Computed values

Experimentally, CdTe (F-43m) has a volume of 34.01 Å³/atom (diffraction).
Task: estimate the PBE result for CdTe (cadmium(II) telluride).
Answer: V/N 35.9 Å³ per atom